Simulation summary

| formula | space group | case | functional | average volume per atom [Å³ per atom] | measured |
|---|---|---|---|---|---|
| trinickel boride | Pnma, No. 62 | - | GGA-PBEsol | 9.1 | volume = 9.48 Å³/atom (293 K, diffraction) |
| CdMg3O6Zn2 | P3m1, No. 156 | external pressure of 2.5 GPa | GGA-PBEsol | 9.9 | - |
| rock-salt lanthanum monoselenide | Fm-3m, No. 225 | - | GGA-PBE | 28.4 | volume = 27.65 Å³/atom (diffraction) |
| Hf3Si4Zr | Pm, No. 6 | external pressure of 2 GPa | DFT-LDA | 16.3 | - |
| AgCuIn2Se4 | Fmm2 | - | GGA-PBEsol | 26.3 | - |
| cubic hafnia | Fm-3m, No. 225 | - | r2SCAN meta-GGA | 10.6 | volume = 11.15 Å³/atom (diffraction) |
| F4LiMgRb | P4/mmm, No. 123 | external pressure of 4 GPa | GGA-PBEsol | 13.6 | - |
| ruthenium | - | external pressure of 6 GPa | GGA-PBEsol | 13.1 | Ru (P63/mmc) at ambient pressure: volume = 13.55 Å³/atom (diffraction) |